First-principles data

* sodium magnesium vanadium oxide NaMgVO₄ in R3̄: r2SCAN+rVV10 theoretical smallest direct gap 4.11 eV
* kesterite-type Cu₂ZnSnS₄: HSE06 theoretical smallest direct gap 1.31 eV
* hexagonal Gd₂O₂S in P3̄m1: PBE theoretical smallest direct gap 2.40 eV; vs experiment: optical gap 4.6 eV (roughly, at an unstated temperature)
* Rb3 Sb1 Se4 in I4̄3m: HSE06 theoretical smallest direct gap 2.57 eV
* VReO6 in Pc: HSE06 theoretical smallest direct gap 2.63 eV
* anatase-type ZrO₂: PBE theoretical smallest direct gap 4.12 eV; vs experiment: ZrO2 (monoclinic, P21/c): smallest direct gap 5.3 eV (electron energy loss spectroscopy)
* lead titanium molybdenum oxide PbTiMoO₆ in P312: r2SCAN theoretical smallest direct gap 1.70 eV
* potassium yttrium sulfide KYS₂ in R3̄m: HSE06 theoretical smallest direct gap 4.07 eV